DFT results

compound, symmetry, case, functional, remark, average volume per atom [Å3/atom], measured
lithium calcium chromium fluoride LiCaCrF₆, P-31c, -, PBE+U, -, 12.8, -
Sn5SiGe6, P3m1, -2% biaxial strain in the (11-20) plane, SevenNet-0+D3(BJ) (machine-learned potential), -, 27.0, -
CuCrAsI, R3m, +1% biaxial strain in the (0001) plane, PBE, -, 23.1, -
NiCr2O4, Fd-3m, +1.5% biaxial strain in the (001) plane, r2SCAN, -, 10.2, "unstrained NiCr2O4 (Fd-3m): volume = 10.24 Å³/atom (302 K, diffraction)"
CGe₇, P-43m, -, PBEsol, -, 19.7, -
Al₄GaP₄Sb, Cm, -, PET-OMAD-S (machine-learned potential), -, 21.8, -
yttrium aluminum oxide YAlO₃, R-3c, -2% biaxial strain in the (0001) plane, LDA, -, 9.4, unstrained YAlO3 (P63/mmc): volume = 12.34 Å³/atom (diffraction)
GeSiSn, P3m1, -, optB88-vdW, -, 26.8, -
wurtzite InN, P63mc, -, PBEsol, -, 15.5, volume = 15.39 Å³/atom (diffraction)
BP, P-6m2, +2% biaxial strain in the (0001) plane, GFN1-xTB (tight binding), -, 16.5, unstrained BP (F-43m): volume = 11.68 Å³/atom (diffraction)
O₄SiSn, P2₁, -, PBEsol, -, 18.0, -
thallium gallium titanium sulfide TlGaTi₂S₆, Pmm2, -, LDA, -, 21.7, -
α-Sn, Fd-3m, -, PBE+D3(BJ), -, 35.8, volume = 34.19 Å³/atom (diffraction)
FePt3Co2, Pmmm, -, MACE-MPA-0 (machine-learned potential), -, 13.7, -
intermetallic TaNbW₂, C2/m, C2/m order with 44% unlike pairs, PET-OMAD-S (machine-learned potential), -, 16.5, -
K2TiMoO6, P4/mmm, at 15 GPa, PET-OMat-S (machine-learned potential), -, 11.4, -
lead strontium hafnium oxide PbSrHf₂O₆, Pmm2, -, r2SCAN, -, 14.2, -
Fe3CoNi2, Pmmm, at 2.5 GPa, MEAM (force field), doubtful: it relaxed to a cell whose proportions differ from the given one's by over 8%, 11.4, -
lead strontium titanium oxide Pb₂SrTi₃O₉, Cmmm, at 4 GPa, PET-MAD-S 1.6 (machine-learned potential), -, 11.8, -
yttrium scandium gallium nitride YScGaN₃, P3m1, -, PET-OMat-S (machine-learned potential), -, 12.0, -
cadmium indium germanide CdIn₂Ge₂, I4₁/amd, -, WC, doubtful: it relaxed to a cell whose proportions differ from the given one's by over 8%, 24.2, -
AsIn₆P₅, P3m1, -, PBE, -, 26.9, -
TiNiAl2, Pmc21, -, PBEsol, -, 14.0, -
LiPd, R-3m, -, PBEsol, -, 13.5, LiPd (P-6m2): volume = 13.85 Å³/atom (diffraction)